Computed values

compound  space group  system  method  remark  result  experiment
TaMo₇  C2/m  -  LDA  -  ρ 11.52 g/cm^3; average distance from each atom to its closest neighbor 2.700 angstrom; cell parameter a 5.435 angstrom; b-axis lattice constant 8.859 angstrom; unit cell dimension c 5.416 angstrom; lattice angle β of the conventional cell 109.5 deg  -
zinc-blende tin carbide  -  -1.6% uniaxial deformation along [110]  PBEsol  -  ρ 6.869 g/cm^3; average distance from each atom to its closest neighbor 2.169 angstrom; shortest C–X distance (X in the first shell) 2.169 angstrom; longest C bond length in the first coordination shell 2.178 angstrom; avg. transverse strain εT 0.393 %  -
rock-salt silver fluoride  Fm3̄m  -  PBE  -  ρ 6.676 g/cm^3; average distance from each atom to its closest neighbor 2.508 angstrom; cell parameter a 5.016 angstrom; mean distance d_avg of the 6 nearest atoms from the Ag site 2.508 angstrom  density = 7.076 g/cm³ (293 K), a = 4.93 Å (NaCl type)
In₂PSb  P3m1  P3m1 ordering, 38% unlike pairs  r²SCAN  -  ρ 5.236 g/cm^3; average distance from each atom to its closest neighbor 2.643 angstrom; cell parameter a 4.393 angstrom; unit cell dimension c 29.02 angstrom  -
AlB5Sb6  Amm2  -  PBE+D3(BJ)  -  ρ 4.894 g/cm^3; average distance from each atom to its closest neighbor 2.185 angstrom; cell parameter a 7.175 angstrom; b-axis lattice constant 3.808 angstrom; unit cell dimension c 20.16 angstrom; avg. 1NN shell distance (Sb site) 2.180 angstrom  -
Cr₂AgTe₄  Fd3̄m  (001) biaxial strain, ε = +1%  PBEsol  -  ρ 6.645 g/cm^3; average distance from each atom to its closest neighbor 2.688 angstrom; shortest Te–X distance (X in the first shell) 2.687 angstrom; longest Te bond length in the first coordination shell 2.696 angstrom; strain along the (001) plane normal -1.315 %  -
AlBP₂  P3m1  -  PBE  -  ρ 2.568 g/cm^3; average distance from each atom to its closest neighbor 2.093 angstrom; cell parameter a 3.519 angstrom; unit cell dimension c 6.016 angstrom; mean distance d_avg of the 4 nearest atoms from the Al site 2.301 angstrom  -
Laves phase KBi₂  -  (001) biaxial strain, ε = +1.2%  r²SCAN  doubtful: the k-mesh, or the interpolation on it, may be too coarse  ρ 6.993 g/cm^3; average distance from each atom to its closest neighbor 3.532 angstrom; shortest K–X distance (X in the first shell) 3.887 angstrom; longest K bond length in the first coordination shell 4.132 angstrom; strain along the (001) plane normal -2.392 %  -
Cd4Hg2S3Se3  P3m1  -  r²SCAN  -  ρ 5.970 g/cm^3; average distance from each atom to its closest neighbor 2.586 angstrom; cell parameter a 4.267 angstrom; unit cell dimension c 20.89 angstrom; mean distance d_avg of the 4 nearest atoms from the Hg site 2.624 angstrom  -
lithium gallate (LiGaO₂)  P4/mmm  -  PBEsol  -  ρ 5.424 g/cm^3; average distance from each atom to its closest neighbor 1.906 angstrom  LiGaO2 (orthorhombic, point group mm2, Pna21): density = 4.187 g/cm³ (single crystal)
InAl₃N₄  Pm  -  PBE  -  ρ 4.402 g/cm^3; average distance from each atom to its closest neighbor 1.927 angstrom; cell parameter a 5.234 angstrom; b-axis lattice constant 3.222 angstrom; unit cell dimension c 5.632 angstrom; lattice angle β of the conventional cell 90.30 deg  -
SnPb₂CGe₂  P3m1  -  rev-vdW-DF2  -  ρ 7.541 g/cm^3; average distance from each atom to its closest neighbor 2.548 angstrom; cell parameter a 3.653 angstrom; unit cell dimension c 13.16 angstrom; avg. 1NN shell distance (Pb site) 2.778 angstrom  -
Li₆InAuS₄  R3̄  -  PBEsol  -  ρ 3.701 g/cm^3; average distance from each atom to its closest neighbor 2.377 angstrom; cell parameter a 6.508 angstrom; unit cell dimension c 17.67 angstrom; mean distance d_avg of the 6 nearest atoms from the Li site 2.671 angstrom  -
ZrTiS4  I-4m2  -  LDA  -  ρ 3.632 g/cm^3; average distance from each atom to its closest neighbor 2.408 angstrom; cell parameter a 4.895 angstrom; unit cell dimension c 10.20 angstrom; mean distance d_avg of the 3 nearest atoms from the S site 2.446 angstrom  -
CaPbSn2Se6  P4/mmm  -  PBEsol  -  ρ 5.603 g/cm^3; average distance from each atom to its closest neighbor 2.816 angstrom; cell parameter a 5.166 angstrom; unit cell dimension c 10.64 angstrom; mean distance d_avg of the 20 nearest atoms from the Ca site 4.171 angstrom  -
Sb₂Ga₂P₃Cl₃  Pmm2  -  PBEsol  -  ρ 4.278 g/cm^3; average distance from each atom to its closest neighbor 2.404 angstrom; cell parameter a 3.587 angstrom; b-axis lattice constant 9.702 angstrom; unit cell dimension c 6.494 angstrom; mean distance d_avg of the 5 nearest atoms from the Ga site 2.379 angstrom  -
Au7Ag3Sn2Bi3  P3m1  -  PBE  -  ρ 11.94 g/cm^3; average distance from each atom to its closest neighbor 2.869 angstrom; cell parameter a 4.641 angstrom; unit cell dimension c 19.14 angstrom; avg. 1NN shell distance (Ag site) 3.043 angstrom  -
SnSi₃O₈  Fmm2  -  PBE  -  ρ 2.231 g/cm^3; average distance from each atom to its closest neighbor 1.650 angstrom; cell parameter a 5.474 angstrom; b-axis lattice constant 13.10 angstrom; unit cell dimension c 13.74 angstrom; mean distance d_avg of the 4 nearest atoms from the Sn site 1.918 angstrom  -
lutetium niobate (LuNbO₄)  Cmmm  -  PBE  -  ρ 7.123 g/cm^3; average distance from each atom to its closest neighbor 2.023 angstrom; cell parameter a 6.842 angstrom; b-axis lattice constant 7.051 angstrom; unit cell dimension c 3.207 angstrom; mean distance d_avg of the 6 nearest atoms from the Lu site 2.197 angstrom  -
GaPS₂Te₂  C2  -  PBE+D3(BJ)  -  ρ 4.117 g/cm^3; average distance from each atom to its closest neighbor 2.261 angstrom; cell parameter a 8.286 angstrom; b-axis lattice constant 9.603 angstrom; unit cell dimension c 5.818 angstrom; lattice angle β of the conventional cell 133.0 deg  -
B2 AgSc  Pm-3m  -  PBEsol  -  ρ 6.544 g/cm^3; average distance from each atom to its closest neighbor 2.931 angstrom; cell parameter a 3.385 angstrom; mean distance d_avg of the 8 nearest atoms from the Sc site 2.931 angstrom  a = 3.412 Å (experimental lattice constant quoted from earlier work)
AgNO3  R-3c  -  r²SCAN  -  ρ 4.340 g/cm^3; average distance from each atom to its closest neighbor 1.499 angstrom; cell parameter a 5.155 angstrom; mean distance d_avg of the 6 nearest atoms from the Ag site 2.435 angstrom  a = 5.168, c = 16.903 Å (calcite type, 423 K); AgNO3 (Pbca): density = 4.352 g/cm³ (292 K)
Pb₃P₂As₄Cl₄  P3m1  -  rev-vdW-DF2  -  ρ 5.374 g/cm^3; average distance from each atom to its closest neighbor 2.409 angstrom; cell parameter a 6.409 angstrom; unit cell dimension c 9.772 angstrom; avg. 1NN shell distance (Cl site) 2.241 angstrom  -
CaCoO₂  P4/mmm  -  PBE  -  ρ 4.620 g/cm^3; average distance from each atom to its closest neighbor 2.056 angstrom; cell parameter a 3.815 angstrom; unit cell dimension c 3.236 angstrom; mean distance d_avg of the 4 nearest atoms from the Co site 1.907 angstrom  -